Computed values

CSi₇ (R3, no. 146), under uniaxial strain of -1.5% in the [112̄0] direction
functional: GFN1-xTB (tight binding)
electronic DOS in a window of about ±0.2 eV centered on the Fermi energy: 0.152 states/eV per atom
energy relative to the unstrained structure: 1.495 meV atom⁻¹
axial stress under uniaxial loading (tensile positive): -1.755 GPa

rutile-type zirconium oxide
functional: rigid-ion Morse (force field)
mean atomic volume: 13 A^3/atom
observed: ZrO2 (P21/c): volume 11.72 Å³/atom (diffraction)

WCrO6, sheet, +3% biaxial strain in its plane
functional: DFT (PBE)
remark: doubtful
electron affinity χ: 8.2 eV

Cs4RuPtF12 (P-3m1)
functional: HSE06+D3(BJ)
magnetic moment: 0.1 μ_B/atom

alpha-mercury(II) sulfide, -1.5% isotropic strain within the (101̄0) plane
functional: PBEsol+D3(BJ)
remark: without LO-TO splitting
ω_max(Γ): 313 cm-1
observed: unstrained HgS (cinnabar, P3121): highest zone-centre phonon 347.6 cm⁻¹ (powder, Raman spectroscopy)

tantalum(III) nitride (P6̄m2, no. 187), in the MoN lattice
functional: PW91+SOC
electronic DOS in a window of about ±0.2 eV centered on the Fermi energy: 0.025 states/eV per atom

CdAg₂SiSe₄ (I4̄, no. 82)
functional: DFT (PBEsol)
density: 5.573 g/cm^3
mean distance to the closest neighbouring atom: 2.421 Å
lattice parameter a: 5.936 Å
c-axis length: 11.37 Å
average distance from the Ag site to its 4 nearest neighbors: 2.615 Å

Zn₂CdMgSe₄ (Amm2, no. 38)
functional: DFT (PBEsol)
directionally averaged hole effective mass (harmonic mean): 0.322 m₀